Calculated properties

Nb₂Mg₃O₈ (C2/m), substitutional chlorine impurity at the oxygen site (next to 1 Nb), 1 in 16 by r2SCAN meta-GGA (remark: doubtful: differences from other cells or methods may come from unequal k-meshes, smearings or other settings) => largest single-site spin moment (m_max) 0.384 μ_B
ZnSnSSe (P3m1) by GLLB-SC => average electron effective mass 0.59 m_e
IrRuMoW (Pmmm), neutral iridium-site vacancy, 32-atom cell by r2SCAN+SOC => average DOS within approximately ±0.4 eV of the Fermi level 0.745 states/eV per atom
GaMg₃Ca₂ (R-3m), substitutional indium impurity at the gallium site, 1 in 4 by DFT (PBEsol) => average DOS within approximately ±0.4 eV of the Fermi level 0.620 states/eV per atom
Os₃RuTe₄Se₄ (C2/m) by r2SCAN meta-GGA => average volume per atom 21.1 Å^3/atom
WNb₃(0001) slab (R-3m), 3.7 Å film by r2SCAN+SOC => average DOS within approximately ±0.2 eV of the Fermi level 1.020 states/eV per atom
MoTe₂, substitutional aluminum impurity at the molybdenum site in a sheet, 1 in 12 by r2SCAN+D3(BJ)-ATM => net μ_spin per cell 3 μ_B, largest single-site spin moment (m_max) 0.477 μ_B
Li2S (P63/mmc) by PET-OMat-S (machine-learned potential) => average volume per atom 15.7 Å^3/atom; vs lab value: Li2S (Fm-3m): volume = 15.62 Å³/atom (diffraction)
CuNiWTi (P4mm) by PET-OMat-S (machine-learned potential) => G_VRH 65.79 GPa, VRH-averaged elastic modulus E 175.7 GPa, C11 280.5 GPa, C12 143.2 GPa, C13 123.9 GPa, C33 260.2 GPa
Al₂Ga₂BN₅ (Imm2) by DFT-LDA => calculated width of the largest electronic gap close to EF 3.035 eV, calculated highest occupied to lowest unoccupied eigenvalue gap 3.035 eV
Co2PtNi2 (C2/m), (001) surface, 4.0 Å film by DFT (PBEsol) => average nearest-neighbour interatomic distance 2.415 Å, height difference between the highest and lowest nuclei in the film 2.916 Å, shortest nearest-neighbor distance 2.401 Å
Ti5Pt5Ge3Si2 (Imm2) by vdW-DF2 => calculated width of the largest electronic gap close to EF 0.913 eV, calculated highest occupied to lowest unoccupied eigenvalue gap 0.913 eV